Calculated properties

Q: What does hybrid DFT (HSE06) give for 1T-platinum disulphide (remark: it relaxed far from the starting structure)?
A: The calculated energy gap is 2.34 eV.
In experiments on it, the band gap is 0.95 eV.

Q: What does HSEsol give for Tl2Cu2SnS4 in Ibam?
A: The calculated energy gap is 0.98 eV.
Experimentally, it has a band gap of 1.4 eV (powder).

Q: What does hybrid DFT (HSE06) give for LiZnN in F-43m (on the r2SCAN structure)?
A: The calculated energy gap is 1.90 eV.
As measured, it has a band gap of 1.91 eV (at an unstated temperature).

Task: estimate the r2SCAN0 result for BrCdHgS in Cmmm.
Answer: calculated energy gap 0.00 eV
In experiments on BrCdHgS (orthorhombic), the band gap is 2.41 eV.

Task: estimate the HISS result for copper diphosphide (CuP<sub>2</sub>) in P2<sub>1</sub>/c (geometry: r2SCAN).
Answer: calculated energy gap 1.86 eV
In experiments on it, the band gap is 1.55 eV (optical absorption edge at room temperature).

Q: What does r2SCAN0 give for EuGa<sub>2</sub>Se<sub>4</sub> in Fddd?
A: The calculated energy gap is 3.31 eV.

Q: What does PBE0 give for dipotassium trimolybdate (K<sub>2</sub>Mo<sub>3</sub>O<sub>10</sub>) in C2/c?
A: The calculated energy gap is 5.81 eV.

Task: estimate the r2SCANh result for Se<sub>4</sub>Sn<sub>2</sub>Sr in Fdd2 (r2SCAN+rVV10 optimized structure) (remark: it relaxed far from the starting structure).
Answer: calculated energy gap 1.97 eV

Q: What does hybrid DFT (HSE06) give for antifluorite sodium monoxide?
A: The calculated energy gap is 3.47 eV.

Task: estimate the hybrid DFT (HSE06) result for orthorhombic zinc monoantimonide.
Answer: calculated energy gap 0.63 eV
As measured, ZnSb (Pbca) has a band gap of 0.56 eV (orthorhombic, 0 K).

Q: What does LC-ωPBE give for ZrSiO4 in I41/amd (on the r2SCAN structure)?
A: The calculated energy gap is 12.27 eV.
As measured, it has a band gap of 6.5 eV (body-centred tetragonal, approximate).

Q: What does G0W0@r2SCAN give for bixbyite yttrium sesquioxide (geometry: r2SCAN)?
A: The calculated energy gap is 6.21 eV.
When Y2O3 (Ia-3) is measured, the band gap is 5.6 eV (approximate value).

Q: What does an optimally tuned hybrid with spin-orbit coupling give for B<sub>10</sub>Ba<sub>2</sub>O<sub>17</sub> in P-1 (geometry: r2SCAN)?
A: The calculated energy gap is 9.55 eV.

Q: What does DFT (r2SCAN) give for Al<sub>2</sub>Ca<sub>3</sub>O<sub>12</sub>Si<sub>3</sub> in Ia-3d?
A: The calculated energy gap is 5.88 eV.

Q: What does PBE0 give for 8H hexagonal perovskite Ba<sub>4</sub>LiO<sub>12</sub>Ta<sub>3</sub>?
A: The calculated energy gap is 5.49 eV.

Task: estimate the B3LYP result for dilead trioxide (Pb<sub>2</sub>O<sub>3</sub>) in P2<sub>1</sub>/c (geometry: r2SCAN).
Answer: calculated energy gap 2.40 eV

Task: estimate the r2SCAN0 result for tetragonal europium(III) vanadate in I4<sub>1</sub>/amd (geometry: r2SCAN).
Answer: calculated energy gap 4.86 eV

Q: What does r2SCAN0 give for tungsten(VI) oxytetrafluoride (WOF<sub>4</sub>) in P-1?
A: The calculated energy gap is 7.59 eV.

Q: What does AM05 give for CdSb-type zinc monoarsenide?
A: The calculated energy gap is 0.24 eV.
As measured, it has a band gap of 0.9 eV (diffuse reflectance).

Q: What does hybrid DFT (HSE06) give for silver metaniobate (AgNbO<sub>3</sub>) in Pbcm (geometry: r2SCAN)?
A: The calculated energy gap is 3.15 eV.
When it is measured, the optical gap is 2.8 eV (roughly, at an unstated temperature, by optical absorption, on a polycrystal).

Task: estimate the r2SCAN0 result for Bi<sub>2</sub>O<sub>6</sub>Sr in P-31m.
Answer: calculated energy gap 4.07 eV
In the lab, Bi2O6Sr (P-31m) shows an optical gap of 2.0 eV (diffuse reflectance).

Q: What does hybrid DFT (HSE06) give for CsCl-type CsAu in Pm-3m (on the r2SCAN structure)?
A: The calculated energy gap is 1.17 eV.
In experiments on CsAu (Pm-3m), the band gap is 2.5 eV.

Task: estimate the PBE0 result for γ-copper monobromide.
Answer: calculated energy gap 2.84 eV
As measured, it has a band gap of 3.05 eV (zinc blende, 298 K).

Task: estimate the r2SCANh result for Ga4SnS7 in Pc (on the r2SCAN structure).
Answer: calculated energy gap 3.29 eV
Experiment gives it a band gap of 3.1 eV (monoclinic).